compound	symmetry	system	experimental value	functional	result
Sr2CrSbO6	C2/m	-	Sr2CrSbO6 (P-1): ordered moment 2.368 μB (for Cr, 2 K, neutron powder diffraction)	r²SCAN+U	largest spin moment within a sphere 2.43 μB
monoclinic ordered K1.5Na0.5NpO3	C2/c	-	-	r²SCAN+U	nearest neighbours (Np–O) 2.27 Å; nearest neighbours (Na–O) 2.54 Å; nearest neighbours (K–O) 2.64 Å
monoclinic TlPu(CO3)2	C2/c	-	-	r²SCAN+U	calculated band gap 1.79 eV
tetragonal V5B2As	I4/mcm	-	-	r2SCAN meta-GGA	resistivity times mean free path along worst axis 23.4 ×10⁻¹⁶ Ω m²
Cs2LiPa2Se6	C2/m	-	-	r²SCAN+rVV10	mean Bader basin volume (Cs) 38.5 Å³; mean Bader basin volume (Li) 4.4 Å³; mean Bader basin volume (Pa) 20.5 Å³; mean Bader basin volume (Se) 39.1 Å³
tetragonal V2CrIr9	P4/mmm	193Ir Mössbauer spectrum	-	r2SCAN meta-GGA	mean isomer shift against Ir metal 0.69 mm/s
monoclinic KBaInAs2	C2/m	-	-	r²SCAN+rVV10	electrons per atom (filled shells, K 3p) 6.0; band centre from the valence band top (filled shells, K 3p) -14.52 eV; electrons per atom (filled shells, Ba 5p) 6.0; band centre from the valence band top (filled shells, Ba 5p) -13.35 eV; electrons per atom (filled shells, In 5s) 1.1; band centre from the valence band top (filled shells, In 5s) -5.57 eV
triclinic ZnMnP2O7	P-1	-	-	r²SCAN+U	quadrupole coupling size (Mn) 54.0 MHz; highest NQR line (Mn) 16.2 MHz
tetragonal BaPdZnSn2	P4/nmm	-	-	r2SCAN meta-GGA	shear modulus 26.0 GPa; Young's modulus 68.4 GPa; Poisson ratio 0.32; density 7.27 g/cm³; hydrostatic bulk modulus 61.9 GPa; universal anisotropy index 0.17
MoO3	R3c	-	-	r2SCAN meta-GGA	bulk modulus 34 GPa
orthorhombic RbTlF2	Pmc21	-	-	r2SCAN meta-GGA	volume 22.1 Å³/atom
orthorhombic LaYNiRh	Amm2	-	-	r2SCAN meta-GGA	electrons per atom (filled shells, La 5d) 2.3; band centre from the Fermi level (filled shells, La 5d) -2.22 eV; electrons per atom (filled shells, La 4f) 0.2; band centre from the Fermi level (filled shells, La 4f) -1.66 eV; electrons per atom (filled shells, Y 4d) 1.9; band centre from the Fermi level (filled shells, Y 4d) -2.21 eV
monoclinic Zr2TiNiPd3As4	Pm	-	-	r2SCAN meta-GGA	electrons per atom (filled shells, Pd 4d) 9.2; band centre from the Fermi level (filled shells, Pd 4d) -3.78 eV; electrons per atom (filled shells, As 4s) 1.6; band centre from the Fermi level (filled shells, As 4s) -12.06 eV; electrons per atom (filled shells, As 4p) 3.8; band centre from the Fermi level (filled shells, As 4p) -4.14 eV
triclinic C7H6N4O4	P-1	-	-	r²SCAN+rVV10	formation energy -0.05 eV/atom
trigonal K3ZnNi2F9	P-3m1	-	-	r²SCAN+U	energy above hull 2 meV/atom; density 4.00 g/cm³
trigonal CaMg2RuH8	P-3m1	-	-	r²SCAN with spin–orbit coupling	valence spin splitting 0.00 meV; valence spin splitting coefficient α 0.00 eV Å; conduction spin splitting 0.00 meV; conduction spin splitting coefficient α 0.00 eV Å
WC-type NbN	P-6m2	-	-	r2SCAN meta-GGA	absorption of a small sphere in water (400 to 700 nm) 5.5 μm²/μm³; absorption of a small sphere in water (700 to 1350 nm) 1.9 μm²/μm³
monoclinic Ba6Te3SI2	C2/m	-	-	r²SCAN+rVV10	quadrupole coupling size (I) 77.5 MHz; highest NQR line (I) 23.3 MHz
rhombohedral Mg4NiRh3	R-3m	-	-	r2SCAN meta-GGA	interband ε2 (3 eV) 8.2; interband ε2 (5 eV) 5.9
triclinic CoV5(PO4)6	P1	-	-	r²SCAN+U	elastic constant (C24) -12.9 GPa; elastic constant (C25) 5.1 GPa; elastic constant (C26) -32.8 GPa; elastic constant (C34) -11.4 GPa; elastic constant (C35) -20.0 GPa; elastic constant (C36) -4.2 GPa
rhombohedral FrFeF6	R-3m	-	-	r²SCAN+U	net magnetic moment 0.00 μB/atom
triclinic Ag2SiTeS4	P1	-	-	r²SCAN+rVV10 shifted to the HSE06 gap	refractive index at 589 nm (at 47° from b) 2.99; refractive index at 589 nm (at 37° from a) 4.11; refractive index at 589 nm (at 51° from b) 4.94
Cs2Zn3SiP4	C222	-	-	r2SCAN meta-GGA	formation energy -0.49 eV/atom
MgTiRhZn	F-43m	-	-	r2SCAN meta-GGA	volume 15.1 Å³/atom
tetragonal Ti2Rh9Sn	P4/mmm	-	-	r2SCAN meta-GGA	electrons per atom (filled shells, Ti 3d) 2.7; band centre from the Fermi level (filled shells, Ti 3d) -2.39 eV; electrons per atom (filled shells, Rh 4d) 8.3; band centre from the Fermi level (filled shells, Rh 4d) -2.74 eV; electrons per atom (filled shells, Sn 5s) 1.4; band centre from the Fermi level (filled shells, Sn 5s) -8.03 eV
tetragonal Ti2Fe2IrPdAl2	P-4m2	-	-	r2SCAN meta-GGA	largest spin moment within a sphere 1.49 μB
orthorhombic ordered AgIn0.25Ga0.75	Imm2	-	-	r2SCAN meta-GGA	electrons per atom (filled shells, Ag 4d) 9.8; band centre from the Fermi level (filled shells, Ag 4d) -5.22 eV; electrons per atom (filled shells, In 5s) 1.2; band centre from the Fermi level (filled shells, In 5s) -5.63 eV; electrons per atom (filled shells, In 5p) 2.2; band centre from the Fermi level (filled shells, In 5p) -3.66 eV
orthorhombic ZrWMn	Imma	-	-	r2SCAN meta-GGA	nearest neighbours (W–W) 2.59 Å; nearest neighbours (W–Mn) 2.62 Å; nearest neighbours (Zr–Mn) 3.06 Å
rhombohedral Li4MnSc3S8	R-3m	-	-	r2SCAN meta-GGA	magnetisation 0.17 T; spin polarisation at Fermi level 100 %
orthorhombic Ba3Ag2Sn7	Cmmm	119Sn Mössbauer spectrum	-	r2SCAN meta-GGA	mean isomer shift against CaSnO3 or SnO2 2.37 mm/s
orthorhombic Nb2VRu5	Pbam	-	-	r2SCAN meta-GGA	volume 14.6 Å³/atom
hexagonal ScPdPt	P63/mmc	-	-	r2SCAN meta-GGA	states at the Fermi level 0.36 per eV per atom